Y4AgAuZn2 in Pmm2 by vdW-DF-C09 => volume 21.8 Å3/atom
Bi2Cd2Sr in P-3m1, trigonal by r2SCAN meta-GGA => volume 32.7 Å3/atom
AlCrGaInO6 in R3, rhombohedral, parallel spins by PBEsol+U => volume 10.1 Å3/atom
C14H12N2S4 in P-1, triclinic by r²SCAN+D3(BJ) => volume 10.9 Å3/atom
AgV7 in I4/mmm, tetragonal by r2SCAN meta-GGA => volume 13.7 Å3/atom
Nb2Pd3Pt3 in Pmmm by DFT (PBEsol) => volume 15.2 Å3/atom
Ta2LaCsO6 in Fm-3m, cubic by r2SCAN meta-GGA => volume 13.6 Å3/atom
Au2Rh6Hf in Immm, orthorhombic by PET-MAD-S 1.6 (machine-learned potential) => volume 15.1 Å3/atom
L21-AlNi2Ti, (001)-plane biaxial strain: -0.8% by DFT-LDA => volume 12.0 Å3/atom
N in Immm, at 1.5 GPa by r²SCAN+D3(BJ) (remark: doubtful: two programs disagree under rev-vdW-DF2) => volume 16.3 Å3/atom
HgKCl3 in Pm-3m, cubic by PET-MAD-S 1.6 (machine-learned potential) => volume 29.2 Å3/atom
PbGe3Si14C2 in Pm, monoclinic, (100)-plane biaxial strain: +1% by DFT (PBEsol) => volume 19.6 Å3/atom
TlHg2LiSe4 in I-42m, tetragonal by DFT-LDA => volume 26.9 Å3/atom
TiZn2O4 in P4122, tetragonal by rigid-ion Morse (force field) => volume 10.7 Å3/atom; vs experiment: volume = 10.81 Å³/atom (diffraction)
Ni2Au3CuSn6 in P-31c, at 12 GPa by DFT (PBEsol) => volume 17.8 Å3/atom
VMn2Si in P4/mmm by vdW-DF2 => volume 12.0 Å3/atom
PtErSb in P42/mmc, tetragonal by PET-OMat-S (machine-learned potential) => volume 24.5 Å3/atom
PbSi4C3Ge2 in Imm2, orthorhombic by GFN1-xTB (tight binding) => volume 17.0 Å3/atom
C6H4BCl3N2Se in C2/m, monoclinic, under an applied pressure of 3 GPa by r²SCAN+rVV10 => volume 12.2 Å3/atom; vs experiment: C6H4BCl3N2Se (C2/m) at ambient pressure: volume = 14.43 Å³/atom (296 K, diffraction)
AlFe3Ti2 in P4/mmm, tetragonal, +3% axial strain in the [001] direction by rMS-RPBEl => volume 12.7 Å3/atom
Ba2CaTcO6 in I4/m by r2SCAN meta-GGA => volume 14.6 Å3/atom
Ta7ZrC4 in Pm, monoclinic by PET-MAD-S 1.6 (machine-learned potential) => volume 14.1 Å3/atom
Al4BP5 in I-4m2, tetragonal by SCAN+rVV10 => volume 18.5 Å3/atom
HfV4SiN2 in P-6m2, hexagonal by r²SCAN+rVV10 => volume 12.0 Å3/atom